crystal, symmetry, case, method, calculated lowest direct bandgap [eV], experiment
Cu1 In1 Te2, I-42d, geometry: r2SCAN-rVV10, B3LYP, 1.22, band gap = 0.95 eV
antifluorite Mg2Ge, -, single point on the r2SCAN geometry, DD-RSH-CAM with spin-orbit coupling, 1.71, "smallest direct gap = 1.64 eV (antifluorite, E0 transition at k = 0, tentative assignment, electroreflectance)"
α-Al2O3, R-3c, -, HSE06, 8.16, band gap = 8.8 eV
BaCrO4, Pnma, -, r²SCAN+rVV10, 3.24, band gap = 2.63 eV
Ba2 O18 Te3 V4, C2/c, -, "HSE06, corrected for spin-orbit coupling", 4.35, -
Hg2 O4 S1, P2/c, -, HSE06, 4.23, -
chalcopyrite ZnSnAs2, -, -, HSE06+D3, 0.91, band gap = 0.67 eV
Ba3 Cl1 In1 S4, I4/mcm, -, B3LYP, 4.31, -